Computed values

Within EV93, Fe2AgGa3 (No. 123) (spins alternating (110) planes) is found to have a density of electronic states g(E) within roughly 0.4 eV on either side of the Fermi level of 0.654 states/eV per atom and a largest atomic spin magnetic moment of 1.353 Bohr magnetons.

Mg2CdZnO4 (Pm) was studied in HSE06@PBE, where its theoretical Eg equals 2.97 eV.

Within WC, MoPd (No. 51) is found to have a density of electronic states g(E) within roughly 0.2 eV on either side of the Fermi level of 0.834 states/eV per atom and an average Fermi velocity of 3.574 10⁵ m/s.

Within DFT-PBEsol, Hf3MnPd12 (No. 123) (+3% shear strain between [001] and [110]) (remark: doubtful: the result may have an error that comes from the set-up or the analysis) is found to have a largest atomic spin magnetic moment of 4.006 Bohr magnetons.

Within DFT-r2SCAN, Pd2Au2Sn (No. 156) is found to have a formation enthalpy of -0.21 eV/atom.

As measured, unstrained KTaO3 (Pm-3m) has a smallest direct gap of 4.15 eV (295 K, spectroscopic ellipsometry). Within DFT-HSE06, potassium tantalum oxide (No. 221) (+2% biaxial strain in the (110) plane, other dimensions held) is found to have a theoretical direct band gap of 3.978 eV, a strain energy per atom of 14.99 meV per atom and a ⟨σ∥⟩ (tension positive) of 9.307 GPa.

Within DFT-HSE06, ScCuZnAl (F-43m) is found to have a frequency of the lowest Γ-point optical mode (negative values denote imaginary frequencies) of 129.8 1/cm.

Lu5Se4S (I4/mmm) (-3% biaxial strain in the (001) plane) was studied in DFT-r2SCAN, where its out-of-plane strain normal to (001) equals 2.673 %.